Computed values

* bcc vanadium: LDA average volume per atom 13 A^3/atom [observed: volume = 13.86 Å³/atom (diffraction)]
* Na2GeN2 (I4/mmm), +1.5% equibiaxial strain in (100), other strain components zero: r2SCAN elastic strain energy 2.929 meV atom⁻¹, ⟨σ_∥⟩ (tension positive) 1.846 GPa
* La2YMgO (P4/mmm): MACE-MPA-0 (machine-learned potential) average volume per atom 26 A^3/atom
* InAu6Mg (P-6m2): LDA average volume per atom 17 A^3/atom